Calculated properties

Ag2GeTe3 (Cmc2_1) by r2SCAN+SOC -> V/N 31 Å³/atom
rock-salt YN (Fm-3m), +3% uniaxial strain along [001] by TM -> V/N 15 Å³/atom [measured: unstrained YN (Fm-3m): volume = 14.65 Å³/atom (diffraction)]
ZrRb2Cl2Br4 (C2/m) by PET-MAD-S 1.6+D3(BJ) (machine-learned potential) -> lowest q = 0 optical phonon frequency ν_opt (minus sign if imaginary) 20.49 cm^-1
ordered BeS0.5Se0.5 (P-4m2), (100)-plane biaxial strain: +2% by SCAN -> V/N 16 Å³/atom
SrAg4As2 (R-3m) by PET-OMat-S (machine-learned potential) (remark: without LO-TO splitting) -> highest-frequency Γ mode without LO–TO splitting 150 cm^-1
CoPS (Pmn2_1) by GGA-PBEsol -> heat of formation -0.7 eV/atom
CuPt2Ti (I4/mmm) by SevenNet-0 (machine-learned potential) -> V/N 15 Å³/atom
CdSbP (C2), +1.5% uniaxial strain along [100] by HSE -> computed band gap Eg 0.7 eV
Mg2Nb2Ti (I4/mmm) by r²SCAN -> mass density 4.954 g/cm^3, average nearest-neighbor distance ⟨dNN⟩ 2.820 Å, lattice parameter a 2.820 Å, unit-cell edge length c 23.80 Å, average Nb-site bond length (12 nearest neighbors) 2.989 Å
Zr2Hf3Sc (P-62m) by SevenNet-l3i5 (machine-learned potential) -> heat of formation 0.0 eV/atom
AlRh2W (P4/mmm) by GGA-PBEsol -> bulk elastic modulus 263 GPa
ZnCd3BeTe5 (R3m) by SOGGA -> heat of formation -0.3 eV/atom
HfTiCAs (P-6m2) by rVV10 -> V/N 15 Å³/atom
NiCo2Si3P6 (C2) by MACE-MPA-0 (machine-learned potential) -> bulk elastic modulus 92 GPa
MoW2Ta2 (I4mm) by GGA-PBEsol -> lowest q = 0 optical phonon frequency ν_opt (minus sign if imaginary) 96.17 cm^-1, basal-plane resistivity due to electron-phonon scattering at 300 K 4.089 μΩ·cm, c-axis electron-phonon resistivity at 300 K 5.631 μΩ·cm, EPC constant λ 0.223, electron mean free path (EMFP) at 300 K 19.76 nm
Ga5PBi3Sb (R3m) by r2SCAN+SOC -> density of states within about 0.2 eV of the Fermi energy 0.081 states/eV per atom
Ni2Co2Ru (R-3m), (0001)-plane biaxial strain: +0.8% by HISS (remark: doubtful) -> V/N 13 Å³/atom
SrGeN2O8 (C2/m) by GGA-PBEsol (remark: without LO-TO splitting) -> highest-frequency Γ mode without LO–TO splitting 1119 cm^-1
ZnK2RbCsAs2 (R3m) by MACE-MPA-0 (machine-learned potential) -> lowest q = 0 optical phonon frequency ν_opt (minus sign if imaginary) 28.10 cm^-1
NaKTeBr6 (P312), uniaxial strain ∥ [11-20]: +0.5% by r²SCAN -> V/N 37 Å³/atom
RhNbTaTi (F-43m) by GGA-PBEsol -> V/N 16 Å³/atom
HgBr3 (C2) by HSE (remark: doubtful: it relaxed to a cell whose proportions differ from the given one's by over 8%) -> computed lowest direct band-gap energy E_dir 3.247 eV
HfLi2 (P6/mmm) by rSCAN -> heat of formation 0.4 eV/atom
ordered Hf0.5Ti0.5Se2 (P2/m) by r2SCAN+D3(BJ) -> V/N 24 Å³/atom
Cu3Pt (C2/m), at the lattice parameters of PtAu3 by HSE -> lowest q = 0 optical phonon frequency ν_opt (minus sign if imaginary) 42.01 cm^-1
Hg4O2TeS (Cm) by SOGGA -> V/N 21 Å³/atom
Na4H2O2BrCl (Pm) by r²SCAN -> V/N 16 Å³/atom
Pd4Nb (I4/m) by PBEsol+DMFT -> largest long-lived d-shell local moment in the paramagnetic state 0.153 μ_B, maximum equal-time d-shell moment 1.752 μ_B, quasiparticle mass enhancement 1/Z 1.105
AlGaIn2P4 (P-4m2) by r²SCAN -> V/N 23 Å³/atom
WSi3O8 (Immm) by HSE12 -> computed lowest direct band-gap energy E_dir 2.030 eV
CdZnBaO3 (Imm2) by r2SCAN+D3(BJ)-ATM -> static εr 33
ZnAl3Sr2 (R-3m) by GGA-PBEsol (remark: without LO-TO splitting) -> highest-frequency Γ mode without LO–TO splitting 283 cm^-1